First-principles data

formula & symmetry & case & experimental value & method & remark & result \\
\hline
rhombohedral CaNiBr6 (calcium nickel bromide) & R-3 & - & - & DFT-r2SCAN & doubtful & electron effective mass 2.34 electron masses \\
monoclinic CuAuK4AsP & Cm & 2 GPa & - & DFT-r2SCAN & - & calculated band gap 1.27 eV \\
hexagonal KGeP & P63mc & - & - & GW (G0W0 from HSE06) & - & calculated band gap 1.75 eV \\
orthorhombic AgSbS & Pnma & - & - & DFT-r2SCAN & - & bulk modulus 47 GPa \\
triclinic C7H7BrN2S & P-1 & - & - & HSE06+D3 & - & calculated smallest direct gap 4.419 eV \\
tetragonal Co4AgTi5 intermetallic & P4/mmm & - & - & EAM (force field) & doubtful: it relaxed to a cell whose proportions differ from the given one's by over 8% & elastic constant C44 79.06 GPa; Poisson's ratio (Hill average) 0.360; longitudinal speed of sound in a polycrystal 5.291 km/s; transverse speed of sound in a polycrystal 2.474 km/s; elastic Debye temperature 336.9 K \\
trigonal Lu2S2Te & P-3m1 & - & - & DFT-PBEsol & - & volume 24.4 Å³ per atom \\
rhombohedral Sr2Cu2Al intermetallic & R-3m & +1.2% biaxial strain parallel to (0001) & - & HSEsol & - & calculated band gap 0.00 eV \\
K5H4Br & R-3m & - & - & WC & - & median energy of the optical transitions 6.665 eV \\
cubic VCd3 intermetallic & Pm-3m & same cell size and shape as NbCd3 & - & MACE-MPA-0 (machine-learned potential) & - & shear modulus (Hill average) 25.46 GPa; Young's modulus (Hill average) 67.85 GPa; elastic constant C11 87.17 GPa; elastic constant C12 57.66 GPa; elastic constant C44 36.68 GPa; Poisson's ratio (Hill average) 0.333 \\
orthorhombic Hf2OF5 & Immm & - & - & WC & - & density of states within about 0.2 eV of the Fermi level 0.394 states/eV per atom \\
tetragonal TaNbRe4Mo2 intermetallic & P-4m2 & - & - & SCAN & - & calculated band gap 0.00 eV \\
rhombohedral HgCd3S2Se2 & R3m & +1.6% biaxial strain parallel to (11-20) & - & Stillinger-Weber (force field) & - & volume 26.8 Å³ per atom \\
trigonal RaSb2O6 & P-31m & - & - & DFT-r2SCAN & - & volume 16.4 Å³ per atom \\
rhombohedral LiSc2BiO6 (lithium scandium bismuth oxide) & R3 & 75% unlike-species pairs, R3 ordering & - & DFT-r2SCAN & - & calculated band gap 2.71 eV \\
tetragonal SrTiO3 (strontium titanium oxide) & P4mm & - & SrTiO3 (perovskite, Pm-3m): formation enthalpy -1653 kJ/mol (galvanic cell measurements) & SevenNet-l3i5+D3(BJ) (machine-learned potential) & - & formation energy -3.24 eV per atom \\